Calculated properties

When rhombohedral B1 Ga1 P2 in R3m (+0.5% uniaxial strain along [0001]) is calculated with DFT (PBEsol), the total energy per atom referenced to zero strain is 0.316 meV per atom and the uniaxial stress (tension positive) is 1.322 GPa. We ran PBEsol+D3(BJ) on tetragonal Al1 As2 Ga2 P1 in I-4m2 (remark: doubtful) and found that its average electron effective mass is 0.32 m_e. We ran PW91 on face-centered cubic platinum and found that its atomic volume is 15.7 A^3/atom. Experiment gives it a volume of 15.09 Å³/atom (diffraction). When triclinic Ge1 In1 O7 Sc1 Si1 in P1 is calculated with revPBE, the hole conductivity effective mass (directional harmonic mean) is 2.148 m_e. When tetragonal intermetallic Ti2Rh in I4/mcm is calculated with revTPSS, the density of states within about 0.2 eV of the Fermi energy is 1.742 states/eV per atom. We ran HSE06+D3(BJ) on wurtzite cadmium selenide (remark: doubtful: differences from other cells or methods may come from unequal k-meshes, smearings or other settings) and found that its calculated energy gap is 1.63 eV. Measurements on it find a band gap of 1.74 eV (hexagonal). When monoclinic intermetallic Ta4Co6RhCu in Cm (at 4.5 GPa) is calculated with DFT (PBE), the net spin moment is 0.17 Bohr magnetons per atom. We ran PET-OMAD-S+D3(BJ) (machine-learned potential) on wurtzite magnesium selenide in P6_3mc and found that its ΔE relative to the B1 phase is 122.2 meV per atom. We ran DFT (PBE) on orthorhombic O8 Si3 Sn1 in Cmmm (+2% biaxial strain in the (001) plane) and found that its distance from O to its farthest first-shell neighbor is 2.219 Å and its strain perpendicular to the (001) plane is -1.048 %. We ran MACE-MPA-0 (machine-learned potential) on cubic cerium monosulfide in Fm-3m (on the lattice of LaS) and found that its arithmetic mean of the Voigt and Reuss shear moduli is 35.97 GPa, its Young's modulus (Voigt–Reuss–Hill average) is 86.74 GPa, its second-order elastic constant C11 is 130.3 GPa, its second-order elastic constant C12 is 8.52 GPa, its second-order elastic constant C44 is 24.92 GPa and its isotropic Poisson ratio (VRH) is 0.206. When tetragonal hafnium tin sulfide (Hf3SnS8) in I-42m is calculated with DFT (PBEsol), the hole conductivity effective mass (directional harmonic mean) is 0.548 m_e. We ran DFT-LDA on MoTaS4 in P-6m2 (at 1 GPa) and found that its density of states within about 0.2 eV of the Fermi energy is 0.384 states/eV per atom.